DFT results

[DFT-PBEsol] tetragonal WO₃ (P4/nmm): elastic constant C33 = 240.1 GPa, elastic constant C44 = 60.79 GPa
[DFT-PBE] barium titanium oxide (Ba₂TiO₄) (I4/mmm): elastic constant C33 = 156.6 GPa, elastic constant C44 = 43.30 GPa, Poisson's ratio (Hill average) = 0.271, longitudinal speed of sound in a polycrystal = 5.476 km/s, transverse speed of sound in a polycrystal = 3.070 km/s, elastic Debye temperature = 405.4 K
[DFT-PBE] LiO₄I (I4₁/a): elastic constant C33 = 6.87 GPa, elastic constant C44 = 10.86 GPa, Poisson's ratio (Hill average) = 0.226, longitudinal speed of sound in a polycrystal = 2.728 km/s, transverse speed of sound in a polycrystal = 1.623 km/s, elastic Debye temperature = 217.1 K
[DFT-PBE] AlBNP (P3m1): elastic constant C33 = 380.3 GPa, elastic constant C44 = 83.15 GPa, Poisson's ratio (Hill average) = 0.207, longitudinal speed of sound in a polycrystal = 10.39 km/s, transverse speed of sound in a polycrystal = 6.319 km/s, elastic Debye temperature = 917.7 K
[rev-vdW-DF2] BCT-ZnO: elastic constant C33 = 223.2 GPa, elastic constant C44 = 31.00 GPa, Poisson's ratio (Hill average) = 0.381, longitudinal speed of sound in a polycrystal = 5.620 km/s, transverse speed of sound in a polycrystal = 2.462 km/s, elastic Debye temperature = 354.8 K; vs experimental value: ZnO (P63mc): Poisson's ratio 0.35, transverse speed of sound 2.73 km/s (303 K), Debye temperature 416 K; ZnO (hexagonal, point group 6mm, P63mc): longitudinal speed of sound 6400 m/s (single crystal, extensional mode)
[optB88-vdW] WMoS₂Se₂ (P3m1): elastic constant C33 = 53.38 GPa, elastic constant C44 = 13.57 GPa, Poisson's ratio (Hill average) = 0.235
[DFT-PBE] Ca2NH (P-3m1), on the lattice of Ca2NF: elastic constant C33 = 108.3 GPa, elastic constant C44 = 8.93 GPa
[DFT-r2SCAN] B4 MgO, at the lattice parameters of ZnO: elastic constant C33 = 181.3 GPa, elastic constant C44 = 54.57 GPa, Poisson's ratio (Hill average) = 0.310, longitudinal speed of sound in a polycrystal = 8.382 km/s, transverse speed of sound in a polycrystal = 4.399 km/s, elastic Debye temperature = 641.9 K; vs experimental value: MgO (phase not stated): Poisson's ratio 0.18 (zero pressure); unstrained MgO (Fm-3m): Debye temperature 946 K (limit as T approaches 0 K); unstrained MgO (rock salt, Fm-3m): longitudinal speed of sound 9.7 km/s (polycrystal), transverse speed of sound 6.039 km/s (293 K, Hill average of single-crystal constants, resonance)
[DFT-PBE] barium oxide (BaO₂) (I4/mmm), at the lattice parameters of SrO₂ (remark: doubtful): elastic constant C33 = 198.7 GPa
[DFT-PBEsol] CuInC₂O₆ (R-3): elastic constant C33 = 104.9 GPa, elastic constant C44 = 8.30 GPa
[rVV10] PbAs₂Se₂Te₂ (R-3m): elastic constant C33 = 47.23 GPa, elastic constant C44 = 26.85 GPa, Poisson's ratio (Hill average) = 0.252
[DFT (LDA)] Sb₂SeTe₂ (R3m): elastic constant C33 = 61.12 GPa, elastic constant C44 = 40.81 GPa, Poisson's ratio (Hill average) = 0.245
[DFT-r2SCAN] wurtzite CdSe (P63mc): elastic constant C33 = 82.25 GPa, elastic constant C44 = 12.85 GPa, Poisson's ratio (Hill average) = 0.371, longitudinal speed of sound in a polycrystal = 3.619 km/s, transverse speed of sound in a polycrystal = 1.641 km/s, elastic Debye temperature = 179.4 K; vs experimental value: C33 83.6 GPa (hexagonal, single crystal, constant electric field), C44 13.15 GPa (single crystal, 298 K), Poisson's ratio 0.37, longitudinal speed of sound 3.68 km/s (polycrystal, 295 K, ultrasonic pulse-echo), transverse speed of sound 1540 m/s, or 1.54 km/s (hexagonal, class 6mm, piezoelectrically stiffened shear mode v4D), Debye temperature 181 K
[DFT-PBEsol] Li₂InPTe (P4/mmm): elastic constant C33 = 60.31 GPa, elastic constant C44 = 13.97 GPa, Poisson's ratio (Hill average) = 0.292, longitudinal speed of sound in a polycrystal = 3.898 km/s, transverse speed of sound in a polycrystal = 2.113 km/s, elastic Debye temperature = 253.6 K
[vdW-DF-cx] Janus SnSSe (P3m1): elastic constant C33 = 32.15 GPa, elastic constant C44 = 12.37 GPa
[DFT-PBE] Ta-Ir compound Ta₂Ir (I4/mcm): elastic constant C33 = 417.6 GPa, elastic constant C44 = 80.47 GPa, Poisson's ratio (Hill average) = 0.356, longitudinal speed of sound in a polycrystal = 4.459 km/s, transverse speed of sound in a polycrystal = 2.105 km/s, elastic Debye temperature = 271.1 K
[DFT-r2SCAN] CdS (P63mc), on the lattice of CdSe: elastic constant C33 = 64.33 GPa, elastic constant C44 = 17.12 GPa, Poisson's ratio (Hill average) = 0.252, longitudinal speed of sound in a polycrystal = 3.733 km/s, transverse speed of sound in a polycrystal = 2.149 km/s, elastic Debye temperature = 231.6 K; vs experimental value: unstrained CdS (P63mc): C44 14.9 GPa, longitudinal speed of sound 4.5 km/s (single crystal, 300 K, piezoelectrically active mode), transverse speed of sound 1.79 km/s; unstrained CdS (hexagonal, P63mc): C33 93.61 GPa (single crystal, 298 K), Poisson's ratio 0.38 (293 K, polycrystal average from single-crystal data); unstrained CdS (wurtzite, P63mc): Debye temperature 219.32 K (from elastic constants)
[DFT (LDA)] Sn₃C₂Ge (I-4m2): elastic constant C33 = 160.3 GPa, elastic constant C44 = 76.94 GPa, Poisson's ratio (Hill average) = 0.239, Vickers hardness (empirical estimate) = 9.734 GPa, longitudinal speed of sound in a polycrystal = 5.291 km/s, transverse speed of sound in a polycrystal = 3.098 km/s
[DFT-PBEsol] trigonal Se (remark: doubtful: it relaxed to a cell whose proportions differ from the given one's by over 8%): elastic constant C33 = 105.3 GPa, elastic constant C44 = 39.73 GPa, Poisson's ratio (Hill average) = 0.224; vs experimental value: C33 83.6 GPa (single crystal), C44 14.8 GPa (trigonal, single crystal, 298 K), Poisson's ratio 0.27 (from measured elastic constants, ultrasonic)
[PBE+D3(BJ)] Re₂Se₃Te (P-3m1): elastic constant C33 = 71.59 GPa, elastic constant C44 = 24.18 GPa, Poisson's ratio (Hill average) = 0.212
[r2SCAN+rVV10] Sn₂GeSi (P-4m2): elastic constant C33 = 99.39 GPa, elastic constant C44 = 48.93 GPa, Poisson's ratio (Hill average) = 0.240, Vickers hardness (empirical estimate) = 5.915 GPa, longitudinal speed of sound in a polycrystal = 4.762 km/s, transverse speed of sound in a polycrystal = 2.785 km/s
[DFT-PBE] gallium aluminum phosphide (GaAlP₂) (P-4m2): elastic constant C33 = 124.6 GPa, elastic constant C44 = 62.21 GPa, Poisson's ratio (Hill average) = 0.244, Vickers hardness (empirical estimate) = 7.401 GPa, longitudinal speed of sound in a polycrystal = 6.775 km/s, transverse speed of sound in a polycrystal = 3.941 km/s
[DFT-r2SCAN] cadmium indium sulfide (CdIn₂S₄) (I-4): elastic constant C33 = 46.33 GPa, elastic constant C44 = 24.80 GPa, Poisson's ratio (Hill average) = 0.285, longitudinal speed of sound in a polycrystal = 3.552 km/s, transverse speed of sound in a polycrystal = 1.947 km/s, elastic Debye temperature = 217.7 K; vs experimental value: CdIn2S4 (Fd-3m): Debye temperature 480 K (200 K, calorimetric, effective value from heat capacity at this temperature)
[DFT-PBE] lanthanum molybdenum germanide (LaMoGe₃) (P6₃/mmc): elastic constant C33 = 182.3 GPa, elastic constant C44 = 65.68 GPa, Poisson's ratio (Hill average) = 0.242, longitudinal speed of sound in a polycrystal = 5.077 km/s, transverse speed of sound in a polycrystal = 2.963 km/s, elastic Debye temperature = 357.9 K